Simulation summary

MnNi2Se3 [Pmmn], double counting: fixed, kelvin: 600 | PBEsol+DMFT at 600 K with a fixed double counting | minimum of the magnetic-ion character at the VBM and at the CBM (DMFT, 0 if gapless or if the gap is set by a wide band) 0.00 %
Ru3Ta2 [I4/mmm] | r2SCAN | shear modulus 92 GPa | Young's modulus E 245 GPa
BaGa2MoS6 [C2/c] | r2SCAN | ΔHf -1.1 eV atom⁻¹
Fe2LiO6Sb [Cmc21] | r²SCAN+U | energy of the lowest non-altermagnetic order relative to the lowest altermagnetic order -4.3 meV per magnetic atom
PbTi2 [P63/mmc] | r2SCAN | mean atomic volume 19 Å³/atom
BeMgTe4Zn2 [I-4] | HSE06 | theoretical Eg 2.8 eV
O16V7W [Cm] | r²SCAN+U fit to orders | magnon bandwidth W from a fit to the energies of magnetic configurations 176 meV | Weiss constant from a fit to ordered spin states 210 K | Curie temperature TC in the mean-field approximation (energy-mapping method) 234 K | spin wave stiffness coefficient from exchange constants fitted to spin configurations 123 meV Å²
Bi5NiRh4 [Cmmm] | r²SCAN+rVV10 | density 12.02 g/cm³ | signed distance to the hull of all other phases (positive above) 194 meV per atom | energy of cohesion 4.09 eV atom⁻¹ | DOS at EF 0.68 per eV per atom
NiO5Sn2 [P-1] | r²SCAN+U+rVV10 | max. atomic moment 1.70 μ_B | spontaneous magnetization 0.00 T | energetic preference for ferromagnetism over the lowest-lying alternative ordering -2 meV per magnetic atom
SrFe5P3 [Cmcm] | r2SCAN | magnetization M 0.0 μB/atom
Fe2MnGe [P4/mmm], (110) surface | r2SCAN | workfunction 4.0 eV
Fe6Ni2N [P4/mmm] | r2SCAN (remark: the magnetic order is undecided) | max. atomic moment 3.14 μ_B | spontaneous magnetization 0.00 T | unsigned degree of spin polarisation at EF 0.00 % | energetic preference for ferromagnetism over the lowest-lying alternative ordering -1 meV per magnetic atom
As2W [C2/m] | r²SCAN+rVV10 | density 10.96 g/cm³ | energy of cohesion 4.93 eV atom⁻¹ | DOS at EF 0.338 per eV per atom
Mg7Mn5O16V4 [P4mm] | r²SCAN+U | magnetization M 0.0 μB/atom
Co3ZnGa3 [Pmm2] | r2SCAN | mean atomic volume 13 Å³/atom
Mg3Nb6O11 [P-3m1] | HSE06 | theoretical lowest direct bandgap 1.69 eV
BaFe2O4 [I41/a] | HSE06 | theoretical Eg 2.1 eV
Co4CrSi4Ti3 [Pm] | PBEsol | shear modulus 114 GPa | Young's modulus E 286 GPa
La2MoO6 [P-3] | HSE06 | theoretical Eg 3.4 eV; vs experimental value: La2MoO6 (I-42m): band gap 3.65 eV (powder, absorption edge from reflection spectrum)
O2Zr3 [Cmc21] | r2SCAN | magnetization M 0.0 μB/atom
ScFeC2 [P63/mmc] | PBEsol | shear modulus 123 GPa | Young's modulus E 306 GPa
Y2Mn2O3S2 [I-4m2] | r2SCAN | B0 88 GPa
Au3LaNi2Sb4 [Amm2] | r²SCAN+rVV10 | mean atomic volume 22 Å³/atom
Cu5O4 [C2/m] | r²SCAN+U | B0 134 GPa
AlAs3Zn3 [C2221] | r²SCAN+rVV10 | mean atomic volume 21 Å³/atom
Ba3Mn2O8 [R-3m] | r²SCAN+U | theoretical Eg 2.1 eV
BiCu4O4 [P4/nmm] | r²SCAN+rVV10 | ΔHf -0.7 eV atom⁻¹
TiSi [I41/amd] | r2SCAN | mean atomic volume 15 Å³/atom
barite (BaO4S) | r2SCAN | density 4.45 g/cm³ | signed distance to the hull of all other phases (positive above) -156 meV per atom | energy of cohesion 5.15 eV atom⁻¹; vs experimental value: density 4.5 g/cm³ (orthorhombic, 298 K), cohesive energy 2929 kJ/mol (298 K, enthalpy of atomisation at 298.15 K)
GeMgNi2O5 [C2/m] | r²SCAN+U | density 5.50 g/cm³
L21 Co2SiTi, double counting: fixed, bands: pbesol, kelvin: 600 | PBEsol+DMFT at 600 K with a fixed double counting | minimum of the magnetic-ion character at the VBM and at the CBM (DMFT, 0 if gapless or if the gap is set by a wide band) 0.00 %
rocksalt NSc [Fm-3m] | derived from r²SCAN and from the RPA on formation and cohesion (on r²SCAN's orbitals) | abs(ΔEf(RPA) − ΔEf(DFT)) 0.08 eV atom⁻¹